According to TASK, tetragonal V2CrIr9 [P4/mmm] has a net magnetic moment of 0.2 μB per atom.
According to r2SCAN, monoclinic Mg2CdZnS4 [Cm] (under 1.5 GPa) has a lattice constant a of 6.873 Å, a lattice constant b of 11.88 Å, a lattice constant c of 13.10 Å, a density of 3.354 g/cm³, a mean distance to the nearest neighbour of 2.384 Å and a shortest distance from Mg to its first shell of neighbours of 2.408 Å.
According to PBEsol, tetragonal Ti3Ga [I4/mmm] (+2% (001) biaxial strain) has a volume of 16 Å³ per atom. In experiments on unstrained Ti3Ga (P63/mmc), the volume is 16.54 Å³/atom (diffraction).
According to WC, cubic CaTiS3 [Pm-3m] has a Poisson's ratio (Hill average) of 0.338, a longitudinal speed of sound in a polycrystal of 6.439 km/s, a transverse speed of sound in a polycrystal of 3.188 km/s and an elastic Debye temperature of 388.9 K.
According to HSE06, orthorhombic KUCuS3 [Cmcm] (+1.5% [001] uniaxial strain, lateral dimensions fixed) has a largest spin moment on one atom of 1.878 μB.
At the r2SCAN level, rhombohedral Co4Ga3Ge [R-3m] shows a net magnetic moment of 0.3 μB per atom.
According to r2SCAN, ZrPd2NiSi4 [Pm] (+1.5% biaxial strain in the (100) plane) has a lattice constant a of 5.548 Å, a lattice constant b of 3.762 Å, a lattice constant c of 5.891 Å, a density of 6.558 g/cm³, a mean distance to the nearest neighbour of 2.410 Å and a shortest distance from Zr to its first shell of neighbours of 2.681 Å.
According to HSE06+D3, SiH3F [P21/c] (+0.75% shear strain between [001] and [010]) has a mean distance to the nearest neighbour of 1.504 Å, a shortest distance from H to its first shell of neighbours of 1.472 Å and a longest distance from H to its first shell of neighbours of 1.474 Å.
According to PET-OMat-S (machine-learned potential), monoclinic SrGe5Te6 [C2/m] has a formation energy of -0.3 eV per atom.
At the r2SCAN level, orthorhombic Cu4Sc4Se7S [Imm2] (remark: doubtful) shows a mean electron effective mass of 1.19 electron masses.
According to PET-MAD-S 1.6 (machine-learned potential), Ag2SnTe3 [Cmc21] has a formation energy of -0.2 eV per atom.
At the PBEsol+DMFT level, hexagonal CaCo3CuB [P6/mmm] shows a largest lasting moment of a d shell in the paramagnet of 0.514 μB, a largest instantaneous moment of a d shell of 1.460 μB and a mass enhancement of the quasiparticles of 1.938.
According to HSE06+D3(BJ), trigonal ZrW3S5Te3 [P3m1] has a calculated band gap of 0.0 eV.
According to MACE-MPA-0 (machine-learned potential), K5PdAgO2 [P4/mmm] (+2% uniaxial strain along [001]) has a volume of 31 Å³ per atom.
At the r2SCAN level, cubic VMo3 [Fm-3m] shows a reflectance at 589 nm of 59.51 % and a refractive index at 193 nm of 0.787.
At the r2SCAN level, monoclinic Na2Se5 [C2/m] (under +0.75% shear between [001] and [010]) shows an onset of strong absorption (10 per μm) of 1.525 eV, a reflectance at 589 nm of 44.33 %, a refractive index at 589 nm of 4.218, an extinction coefficient at 589 nm of 1.755, a refractive index at 193 nm of 1.638 and an extinction coefficient at 193 nm of 1.128.
At the r2SCAN0+SOC level, hexagonal CsZnP [P-6m2] (under uniaxial strain of -0.8% in the [1-100] direction) shows a calculated smallest direct gap of 2.352 eV, an energy relative to the unstrained cell of 0.533 meV/atom and a uniaxial stress, positive in tension of -0.760 GPa.
At the GW (G0W0 from HSE06) level, La2TaNbO8 [C2] (+1.6% biaxial strain in the (100) plane, other dimensions held) shows a calculated smallest direct gap of 6.147 eV.
At the HSE06 level, CsCl-type MnPd (-3% equibiaxial strain in (111), other strain components zero) (remark: not the ground state) shows a calculated band gap of 0.0 eV. Experiment gives unstrained MnPd (P4/mmm) a band gap of 0 eV (metallic, no gap).
At the HSE06+D3 level, C2H4N2S2 [P21/c] shows a mean electron effective mass of 1.14 electron masses.
At the r2SCAN+D3(BJ) level, orthorhombic VTe3 [Cmcm] shows a formation energy of -0.2 eV per atom.
According to r2SCAN, tetragonal Cu2ZnGeTe4 [I-4] (under uniaxial strain of +1% in the [001] direction) has a volume of 27 Å³ per atom.
According to HSE06, orthorhombic C2Si3 [Imma] (under 3 GPa) has a calculated band gap of 0.0 eV.
According to PBEsol, K2PdBr3Cl [Amm2] has a mean electron effective mass of 0.77 electron masses.
At the r2SCAN level, NbCrMo4 [Cmmm] shows an elastic Debye temperature of 456.7 K.
At the r2SCAN level, orthorhombic ZrTiO4 [Pmmm] (under uniaxial strain of -2.4% in the [010] direction) shows a hole mass (harmonic mean over directions) of 2.056 m_e, an energy relative to the unstrained cell of 9.102 meV/atom and a uniaxial stress, positive in tension of -10.15 GPa.
According to r2SCAN+D3(BJ), rhombohedral SbN9 [R-3] (under 2 GPa) has an onset of strong absorption (10 per μm) of 3.679 eV, a reflectance at 589 nm of 17.66 %, a refractive index at 589 nm of 2.450, an extinction coefficient at 589 nm of 0.000, a refractive index at 193 nm of 1.663 and an extinction coefficient at 193 nm of 2.056.
At the r2SCAN level, L12 FePd3 (under 7.5 GPa) shows a lattice constant a of 3.813 Å, a density of 11.23 g/cm³, a mean distance to the nearest neighbour of 2.696 Å, a shortest distance from Pd to its first shell of neighbours of 2.696 Å, a longest distance from Pd to its first shell of neighbours of 2.696 Å and a change in volume of -3.580 %. When FePd3 (cP4, L1_2 type, Pm-3m) at ambient pressure is measured, a = 3.851 Å.
At the HSE06 level, triclinic MgPb3TeS2Se [P1] shows a longest distance from Te to its first shell of neighbours of 3.380 Å.
At the r2SCAN level, orthorhombic Au2CuAlTe4 [Aem2] (under 1.5 GPa) shows a lattice constant a of 8.584 Å, a lattice constant b of 8.549 Å, a lattice constant c of 12.17 Å, a density of 7.397 g/cm³, a mean distance to the nearest neighbour of 2.592 Å and a shortest distance from Cu to its first shell of neighbours of 2.531 Å.
At the r2SCAN level, monoclinic HfTiMo2Si8 [P2] shows a mean distance from the Mo site to its 14 nearest neighbours of 2.838 Å.
According to mBEEF, monoclinic FeNO4 [C2] has a net magnetic moment of 0.0 μB per atom.